GeAsSe, 2D sheet by PET-MAD-S 1.6+D3(BJ) (machine-learned potential) (remark: without LO-TO splitting) → ω_max(Γ) 314 cm^-1
HfTi2C3 (C2/m) by PET-MAD-S 1.6 (machine-learned potential) (remark: without LO-TO splitting) → ω_max(Γ) 719 cm^-1
TaNbC2 (P4/mmm) by DFT-PBEsol (remark: without LO-TO splitting) → ω_max(Γ) 611 cm^-1
Sn3SSe2 (P-3m1) by DFT-PBE (remark: without LO-TO splitting) → ω_max(Γ) 191 cm^-1
AgCuCl2 (R3m), at a pressure of 6 GPa by GFN1-xTB (tight binding) (remark: without LO-TO splitting) → ω_max(Γ) 322 cm^-1
Pb2SnGeS6 (Amm2) by MACE-MPA-0 (machine-learned potential) (remark: doubtful: it relaxed to a cell whose proportions differ from the given one's by over 8%; without LO-TO splitting) → ω_max(Γ) 360 cm^-1
InSn2N (P6_3/mmc) by PET-OMAD-S (machine-learned potential) (remark: without LO-TO splitting) → ω_max(Γ) 187 cm^-1
zinc-blende ZnS (F-43m), uniaxial strain ε = -2.4% along [110] by DFT-PBE (remark: without LO-TO splitting) → ω_max(Γ) 268 cm^-1; vs observed: unstrained ZnS (F-43m): highest zone-centre phonon = 277.5 cm⁻¹ (16 K, Raman scattering)